DFT results

| compound | space group | case | experiment | functional | remark | result |
|---|---|---|---|---|---|---|
| ilmenite-type magnesium metagermanate | - | - | - | DFT-PBEsol | - | shear modulus (Hill average) 99.78 GPa; Young's modulus (Hill average) 252.2 GPa; elastic constant C11 357.0 GPa; elastic constant C12 138.1 GPa; elastic constant C13 84.36 GPa; elastic constant C33 291.7 GPa |
| ZnCd$_{3}$O$_{4}$ | #215 | - | ZnCd3O4 (alloy, Fm-3m): optical gap = 2.8 eV | DFT-HSE06 | - | calculated smallest direct gap 1.221 eV |
| Ni$_{2}$Rh$_{3}$CoAl$_{2}$ | #69 | - | - | PET-OMat-S (machine-learned potential) | - | elastic Debye temperature 407.3 K |
| AsBi$_{2}$P$_{3}$ | #8 | - | - | rVV10 | doubtful: the cell and its end members may not have kept one structure | energy of mixing from AsP5 and AsBi5 in the Cm structure 83.61 meV/atom |
| BaLi$_{2}$S$_{2}$ | #139 | - | - | WC | - | formation energy -1.67 eV per atom |
| ThTeF$_{2}$ | #59 | -0.8% uniaxial strain parallel to [001] | - | PET-OMat-S (machine-learned potential) | - | energy relative to the unstrained cell 0.249 meV/atom; uniaxial stress, positive in tension -0.532 GPa |
| ZnHgTe$_{2}$ | #122 | P = 3 GPa | - | DFT-HSE06 | - | calculated smallest direct gap 1.186 eV |
| NbSnS$_{3}$Se | #156 | - | - | r2SCAN+rVV10 | without LO-TO splitting | highest zone-center phonon 366 cm⁻¹ |
| HgLi$_{4}$P$_{2}$ | #166 | - | - | DFT-PBEsol | - | elastic constant C13 11.66 GPa; elastic constant C33 105.6 GPa; elastic constant C44 1.56 GPa |
| ZnNiPdCa$_{2}$ | #44 | P = 10 GPa | - | PET-MAD-S 1.6 (machine-learned potential) | without LO-TO splitting | highest zone-center phonon 265 cm⁻¹ |
| GaAuLaCa | #216 | - | - | DFT-HSE06 | - | lowest optical phonon at the zone centre (negative if imaginary) 57.57 cm⁻¹ |
| V3Hg | Pm-3n | - | - | DFT-HSE06 | - | magnetic moment 0.76 μB per atom |
| AuLa$_{2}$Si | #38 | - | - | SevenNet-0 (machine-learned potential) | - | bulk modulus 65 GPa |
| TiWSi | #59 | - | - | DFT-HSE06 | - | density of states within about 0.2 eV of the Fermi level 0.379 states/eV per atom |
| W$_{2}$VTi | #123 | - | - | DFT-PBEsol | - | phonon-limited resistivity at 300 K 14.9 μΩ cm |
| Ge$_{3}$Ga$_{3}$Sb$_{3}$SeS$_{2}$ | #157 | - | - | rVV10 | - | shear modulus (Hill average) 18.31 GPa; Young's modulus (Hill average) 46.30 GPa; highest zone-centre vibration of the computed cell 267.8 cm⁻¹; energy of mixing from GeGaSbSe and GeGaSbS in the P3m1 structure -1.190 meV/atom; Poisson's ratio (Hill average) 0.265 |
| B$_{5}$N$_{4}$P | #82 | - | - | GLLB-SC | - | hole mass (harmonic mean over directions) 0.577 m_e |
| LaAcCs$_{2}$Se$_{2}$S$_{2}$ | #10 | - | - | DFT-PBEsol | - | calculated band gap 2.17 eV |
| Cu$_{3}$Rh$_{2}$ | #166 | using the Au$_{2}$Cu$_{3}$ cell parameters | - | DFT-r2SCAN | - | magnetic moment 0.44 μB per atom |
| TaVMo2 | C2/m | - | - | DFT-r2SCAN | - | density of states within about 0.2 eV of the Fermi level 0.821 states/eV per atom; mean Fermi velocity 5.373 10⁵ m/s; Drude plasma energy (mean over directions) 7.488 eV; resistivity times mean free path, ρλ (mean over directions) 6.076 10⁻¹⁶ Ω m² |
| Al$_{3}$Co$_{2}$ | #164 | - | - | AM05+SOC | - | density of states within about 0.2 eV of the Fermi level 0.790 states/eV per atom |
| ZrAuIn | P63mc | - | - | HSEsol | - | calculated band gap 0.00 eV |
| manganese(II) hexafluorotitanate (MnTiF$_{6}$) | #225 | - | - | AM05 | - | volume 15.6 Å³ per atom |
| PbCsCO$_{3}$F | #187 | +0.5% (0001) biaxial strain | unstrained PbCsCO3F (P-6m2): highest zone-centre phonon = 1407 cm⁻¹ (vibrational spectroscopy) | PET-OMat-S (machine-learned potential) | without LO-TO splitting | highest zone-center phonon 1384 cm⁻¹ |
| CdHf3N4 | Pm-3m | - | - | DFT-r2SCAN | - | volume 12.0 Å³ per atom |
| Cu$_{2}$LiTlBr$_{4}$ | #23 | - | - | MS-PBEl | - | formation energy -0.71 eV per atom |
| Ga$_{4}$Al$_{2}$As$_{3}$Sb$_{3}$ | #156 | - | - | PET-OMat-S+D3(BJ) (machine-learned potential) | without LO-TO splitting | highest zone-center phonon 331 cm⁻¹ |
| Ca$_{2}$GeSi | #38 | - | - | DFT-HSE06 | doubtful: it includes the strain energy of another functional's geometry | formation energy -0.60 eV per atom |
| GaFe$_{2}$Zr | #225 | - | - | r2SCAN+SOC | - | density of states within about 0.2 eV of the Fermi level 0.886 states/eV per atom; largest spin moment on one atom 2.756 μB; largest orbital moment on one atom, in size 0.083 μB |
| Ag$_{4}$SrBa$_{3}$Se$_{6}$ | #8 | -1% (100) biaxial strain | - | DFT-r2SCAN | - | energy relative to the unstrained cell 1.467 meV/atom; mean in-plane stress, positive in tension -0.857 GPa |
| MgNbTi$_{2}$ | #123 | using the Ti$_{2}$NbIn cell parameters | - | optB88-vdW | - | density of states within about 0.2 eV of the Fermi level 1.274 states/eV per atom; mean Fermi velocity 2.671 10⁵ m/s |
| GaTi$_{2}$P | #63 | - | - | DFT-PBEsol | - | formation energy -0.85 eV per atom |